Calculated properties

1. InAl2N3 in Cmc2_1, -1.5% biaxial strain in the (001) plane: DFT (PBE) longest distance from N to its first shell of neighbours 1.914 Å, strain normal to the (001) plane 0.870 %
2. cubic double perovskite NbYBa2O6, +1.8% shear strain between [110] and [001]: HSE06@PBE computed band gap 4.8 eV; vs experiment: unstrained NbYBa2O6 (Fm-3m): band gap 3.8 eV (powder, diffuse reflectance)
3. SnNi4Ce in Cmmm: MACE-MPA-0 (machine-learned potential) formation energy -0.4 eV per atom
4. D023 ZrAl3 in I4/mmm, +2% biaxial strain in the (001) plane, other dimensions held: DFT (PBEsol) mean distance to the nearest neighbour 2.875 Å, shortest distance from Al to its first shell of neighbours 2.874 Å, longest distance from Al to its first shell of neighbours 3.042 Å
5. Co5NaO3F5 in Cm, +1.5% uniaxial strain along [010]: DFT (PBE) (remark: not the ground state) longest distance from O to its first shell of neighbours 2.064 Å, mean transverse strain -0.427 %
6. alpha-quartz GeO2: DFT (PBE) density 4.047 g/cm³, mean distance to the nearest neighbour 1.765 Å, lattice constant a 5.080 Å, lattice constant c 5.762 Å, shortest distance from Ge to another atom 1.765 Å; vs experiment: density 4.28 g/cm³ (hexagonal quartz-like), a = 4.985, c = 5.648 Å (trigonal)
7. CrSO4F in C2/c: PBE+U computed gap between filled and empty bands at the mesh's k-points, which can be wider than the band gap (0 if under 0.1 eV) 2.86 eV
8. Pb2ZrSnO6 in Amm2, -1.5% biaxial strain in the (100) plane: DFT (PBEsol) longest distance from O to its first shell of neighbours 2.131 Å, strain normal to the (100) plane 1.063 %